First-principles data

crystal, space group, case, method, remark, result, measured
ordered ZnS0.25Se0.5Te0.25, Amm2, -, r²SCAN, -, volume per atom 23.3 Å^3/atom, -
GaPd2La, R-3m, -, HSE06, -, Debye temperature from elastic wave velocities 230.8 K, -
TaRbSI4, C2, -, r2SCAN+D3(BJ), -, density 5.118 g/cm3; mean nearest-neighbour distance 2.743 Å; lattice parameter along the a axis 13.95 Å; cell parameter along the b axis 4.875 Å; cell length c 8.071 Å; lattice angle β of the conventional cell 107.5 deg, -
hexagonal zinc monoselenide, -, +1% biaxial strain in the (11-20) plane, r²SCAN, -, εzz (z normal to the (11-20) plane) -0.729 %, -
AuNO2F6, P2/m, -, rVV10, -, effective mass of electrons 2.05 m₀, -
Si3C, P-3m1, "+3% uniaxial strain along [11-20], other dimensions held", GFN1-xTB (tight binding), -, average DOS within approximately ±0.2 eV of the Fermi level 0.126 states/eV per atom; strain energy 7.836 meV atom⁻¹; axial stress under uniaxial loading (tensile positive) 5.085 GPa, -
BiNiTe, Pmn21, -, SevenNet-0 (machine-learned potential), -, Hill-averaged shear modulus GH 10.97 GPa; VRH-averaged elastic modulus E 31.29 GPa; ν_VRH 0.426; longitudinal sound velocity vl (polycrystalline) 3.026 km/s; polycrystalline transverse sound velocity 1.086 km/s; Debye temperature from elastic wave velocities 128.2 K, -
ordered FrNa3Te1.5Se0.5, Fmm2, -, PBEsol, -, calculated smallest valence-to-conduction band gap at the same k-point 1.516 eV, -
Na4OBrI, I4mm, -, MACE-MPA-0 (machine-learned potential), -, B0 18 GPa, -
argentous fluoride, P63/mmc, +1.2% biaxial strain in the (0001) plane, PBEsol, -, volume per atom 13.8 Å^3/atom, unstrained AgF (Fm-3m): volume = 14.89 Å³/atom (diffraction)
ordered Sn0.5Si0.5O2, Cmmm, +1% uniaxial strain along [001], PET-OMat-S (machine-learned potential), -, volume per atom 10.3 Å^3/atom, -
Sn4SiGe3, Pmm2, +6.75% shear strain between [001] and [100], PBEsol, without LO-TO splitting, ω_max(Γ) 334 cm-1, -